DFT results

Formula; Space group; Case; Theory; Remark; Conduction band minimum below the vacuum level [eV]; measured
WSeTe; P63mc, hexagonal; ultrathin sheet, number of layers: 1; r2SCAN; doubtful; 3.94; -
ordered MgBr0.5Cl1.5; C2/m, monoclinic; ultrathin sheet, 2-layer stack; PBE+D3(BJ); -; 2.38; -
AlInO3; P63/mmc, hexagonal; (10-10) face, 11.3 Å thin film; PBEsol; -; 4.29; -
cubic dirubidium selenide; -; (111) face, 4.6 Å thin film; PBEsol; -; 1.32; -
MgCdS2; P3m1; (11-20) surface, 4.1 Å film; PBEsol; -; 3.54; -
ordered Hf0.5Zr0.5O2; Cmmm, orthorhombic; (100) face, 13.7 Å thin film; PBE; -; 3.65; -
Li3LaBi2; -; thin (10-10)-oriented layer, ≈12 Å thick, Li → Ag substitution at the outermost Li sites; HSE06; doubtful: the step to a band edge, which was taken from another method's bands, may not hold here; 4.34; -
ordered Si0.5Sn0.5; P63mc, hexagonal; (10-10) face, slab thickness 11.0 Å, H-passivated; r²SCAN+D3(BJ); -; 3.55; -
HfSSe; -; neutral Hf monovacancy (next to 1 S and 5 Se) in a sheet, 27 atoms/cell; PBEsol; doubtful; 4.86; -
black arsenic; -; ultrathin sheet, 2-layer stack; PBE+D3(BJ); -; 4.10; -
TaVO5; P21/m; (010) surface, 5.6 Å film; PBE; -; 4.87; -
PtSeTe; P3m1, trigonal; (11-20) face, 3.9 Å thin film; r2SCAN; -; 4.20; -
tetragonal silicon(IV) sulfide; I-42d, tetragonal; (110) face, 9.5 Å thin film; TPSS; -; 4.23; -
Ga2CS; R3m, rhombohedral; (11-20) face, 7.0 Å thin film; PBE+D3(BJ); -; 4.27; -
WMoSe4; Pmma; sheet, 2 layers; PBE+D3(BJ); -; 3.88; -
InTe (indium(II) telluride); -; Sb-for-Te substitution in a sheet, 1 out of 18; HSE06; -; 4.97; -
LiGaO2 (lithium metagallate); P41212, tetragonal; (001) face, 8.0 Å thin film; LDA; -; 4.05; -
AlBAsSb; R3m, rhombohedral; (11-20) face, 3.9 Å thin film; LDA; -; 4.18; -
GeSiO4; I41md; (110) surface, 8.6 Å film; PBE; -; 5.42; -
LiF; Fm-3m; (110) surface, 12.9 Å film; r2SCAN; -; 0.61; LiF (Fm-3m): electron affinity 1 eV (nanostructure, 15 nm nanocrystalline film on Si(001), not epitaxial, (e)
Al5InP6; Cm; (010) surface, 11.7 Å film; PBE; -; 4.43; -
PbCl2 (plumbous chloride); Fm-3m, cubic; (110) face, 9.8 Å thin film; PBEsol; -; 3.35; -
ordered Ga0.4Al0.6Sb; C2, monoclinic; (100) face, 19.4 Å thin film; RPBE; -; 3.92; -
Sb2Se3 (diantimony triselenide); -; ultrathin sheet; r2SCAN; -; 4.24; -
zinc-blende cadmium monoxide; -; (110) face, 5.4 Å thin film; PBEsol; -; 4.81; -
HfSn3S8; -; sheet; PBEsol; -; 5.83; -
PbSn4Te5; I4/mmm, tetragonal; (110) face, 9.7 Å thin film; PBE; -; 3.85; -
InAlN2; Pna21; (100) surface, 11.4 Å film; LDA; -; 4.46; -
3R-tungsten(IV) sulfide; -; ultrathin sheet, 2-layer stack; PBEsol+D3(BJ)-ATM+SOC; doubtful; 4.00; -
ordered CdSe0.25Te0.75; Cm, monoclinic; (010) face, 9.2 Å thin film; PBE; -; 4.01; -
BiSbSeTe2; C2/m, monoclinic; ultrathin sheet, 2-layer stack; PBE+D3(BJ); -; 4.47; -
zinc-blende ZnSe; F-43m; (110) surface, 12.2 Å film; PBE+SOC; -; 4.06; electron affinity 4.12 eV ((110) face, photoemission ionisation energy minus band gap)